{"formula": "KBaB5O9", "sg": "P21/c", "xc": "HSE06", "computed band gap E_g [eV]": 6.7}
{"formula": "chalcopyrite zinc tin arsenide", "lab value": "band gap 0.67 eV", "xc": "r²SCAN+D3", "computed band gap E_g [eV]": 0.4}
{"formula": "monoclinic barium pentatitanate", "sg": "P2₁/c", "xc": "PBE0", "computed band gap E_g [eV]": 5.1}
{"formula": "cubic BaF2", "sg": "Fm-3m", "lab value": "band gap 10.59 eV (fluorite, low temperature)", "xc": "r²SCAN+rVV10", "computed band gap E_g [eV]": 7.3}
{"formula": "orthorhombic potassium trihydrogen selenite", "sg": "Pbcn", "lab value": "optical gap 4.9 eV (single crystal, 298 K, approximate value, optical absorption edge)", "xc": "HSE06", "computed band gap E_g [eV]": 6.4}
{"formula": "gallium arsenide", "case": "at the r²SCAN equilibrium geometry", "lab value": "band gap 1.4 eV (zincblende)", "xc": "r²SCAN with spin-orbit coupling", "computed band gap E_g [eV]": 0.9}
{"formula": "monoclinic gold(III) chloride", "sg": "P2₁/c", "xc": "r²SCAN0", "computed band gap E_g [eV]": 3.5}
{"formula": "orthorhombic bismuth thiophosphate", "sg": "Ibca", "xc": "r²SCANh", "computed band gap E_g [eV]": 2.5}
{"formula": "tetragonal thorium oxyselenide", "sg": "P4/nmm", "case": "at the r²SCAN equilibrium geometry", "lab value": "band gap 1.65 eV (single crystal, single-crystal optical absorption)", "xc": "HSE06 with spin-orbit coupling", "computed band gap E_g [eV]": 1.4}
{"formula": "monoclinic Tl₂CeP₂S₇", "sg": "P2₁/c", "xc": "PBEsol", "computed band gap E_g [eV]": 0.1}
{"formula": "mcconnellite (cuprous chromite)", "lab value": "band gap 3.2 eV", "xc": "vdW-DF-cx", "computed band gap E_g [eV]": 1.3}
{"formula": "wurtzite magnesium telluride", "case": "r2SCAN+rVV10 optimized structure", "lab value": "band gap 3.49 eV (β, wurtzite, direct)", "xc": "evGW0", "computed band gap E_g [eV]": 4.3}
{"formula": "cubic gallium nitride", "lab value": "band gap 3.23 eV (cubic, 300 K)", "xc": "r²SCANh", "computed band gap E_g [eV]": 2.9}
{"formula": "monoclinic Tl₂TeI₆", "sg": "P2₁/c", "case": "r2SCAN+rVV10 optimized structure", "lab value": "optical gap 1.47 eV (optical)", "xc": "r²SCAN with spin-orbit coupling", "computed band gap E_g [eV]": 1.5}
{"formula": "orthorhombic Ba₂HgS₅", "sg": "Pnma", "case": "r2SCAN+rVV10 optimized structure", "xc": "G₀W₀@HSE06", "computed band gap E_g [eV]": 3.5}
{"formula": "jalpaite (Ag₃CuS₂)", "case": "at the r²SCAN equilibrium geometry", "lab value": "optical gap 1.05 eV (at room temperature, by diffuse reflectance, on a powder)", "xc": "HSE06", "computed band gap E_g [eV]": 1.0}